DFT results

At the MS1 level, cubic BAs (F-43m) shows a volume of 14 Å³/atom. In the lab, it shows a volume of 13.63 Å³/atom (diffraction).
According to DFT-LDA, ordered TiPdGe$_{0.5}$Si$_{0.5}$ (R3m) has a volume of 16 Å³/atom.
According to OFR2, Al$_{2}$AuNi (P3m1) has a volume of 15 Å³/atom.
At the r²SCAN level, V$_{2}$HfN (P4/nmm) shows a volume of 13 Å³/atom.
According to SCAN+rVV10, 2H-NbSe$_{2}$ has a volume of 22 Å³/atom. In the lab, NbSe2 (P63/mmc) shows a volume of 21.44 Å³/atom (diffraction).
According to HSE, MgSc2CSb (P4/mmm) has a volume of 18 Å³/atom.
According to r2SCAN+D3(BJ), TiZnF$_{6}$ (Fm-3m) has a volume of 14 Å³/atom.
According to PET-OMat-S (machine-learned potential), BaCaIrAgN (Imma) (+0.5% biaxial strain in the (001) plane) has a volume of 23 Å³/atom.